Computed values

Compound	Symmetry	System	Functional	Remark	Calculated energy band gap [eV]	measured
GaBP2	P3m1	-	DFT (PBEsol)	-	0.24	-
wurtzite gallium phosphide	-	(11-20) surface plane, film thickness 3.9 Å	HSE06@PBE	-	2.74	GaP (wurtzite, P63mc): band gap 2.13 eV (nanostructure, 4 K)
SrCu2O3	Cmmm	(100) surface, 5.9 Å film	r2SCAN meta-GGA	-	0.00	-
Ga₅Al₃N₃As₅	P3m1, #156	-	MS2	-	0.00	-
VMn	Pm-3m, #221	(110) surface plane, film thickness 6.0 Å	LDA (VWN)	doubtful	0.00	-
HfSn₂Se₆	C2/m, #12	-	HSE06@PBE	-	0.68	-
In₂Ga₂P₃As	Amm2, #38	-	GW (G₀W₀@PBEsol)	-	1.16	-
Ge₅S₂Te₃	Cm, #8	(010) surface plane, film thickness 8.0 Å	HSE06@PBE	-	1.19	-
Mo3WO12	Im-3m	-	DFT (PBE)	doubtful: the gap is so narrow that the bands may be crossed or inverted	0.09	-
LiAg₃I₄	P-43m, #215	-	HSE06 hybrid DFT	-	3.08	-
Cs₆InAs₃	P2₁/m, #11	-	r2SCAN meta-GGA	-	1.04	-
SnGeSi₄	Imm2, #44	(010) surface plane, H-terminated 8.1 Å slab	DFT-LDA	-	0.80	-
MgCdZn2Te4	Cm	(010) surface, 6.6 Å film	LAK	-	2.10	-
Al3GaTe4	I-42m	-	HSE03	-	0.00	-
HgZnSeTe	R3m, #160	(11-20) surface plane, film thickness 8.6 Å	HSE06 hybrid DFT	-	1.73	-
TaMoN₂	P-6, #174	-	DFT (PBE)	-	0.00	-
zinc-blende SiGe	-	(110) surface plane, H-terminated 11.7 Å slab	HSE06@PBE	-	1.57	Si0.5Ge0.5 (alloy, amorphous): optical gap 1.43 eV (film, hydrogenated a-Si,Ge:H, about 50 at.% Ge, magnetron sputtered, Tauc plot)
LiYS2	R-3m	(11-20) surface, 7.7 Å film	GLLB-SC	-	4.16	-
hafnon (hafnium silicate)	-	-	LAK	-	6.11	HfSiO4 (amorphous): band gap 6.0 eV
HfTiS₄	P2/m, #10	two-dimensional crystal, layer number N = 1	DFT-LDA	-	0.26	-
β-Nb2N	P-31m	(10-10) surface, 9.1 Å film	r2SCAN meta-GGA	-	0.00	bulk Nb2N (phase not stated): band gap 0 eV (a metal, no gap)
disilicon dinitride oxide	Cmc2₁, #36	(010) surface plane, film thickness 11.0 Å	HSE06 hybrid DFT	-	4.61	-
wurtzite magnesium sulfide	P6₃mc, #186	-	DFT-LDA	-	3.20	-
Zn₄Se₃S	P-43m, #215	-	PBEsol0	-	2.93	-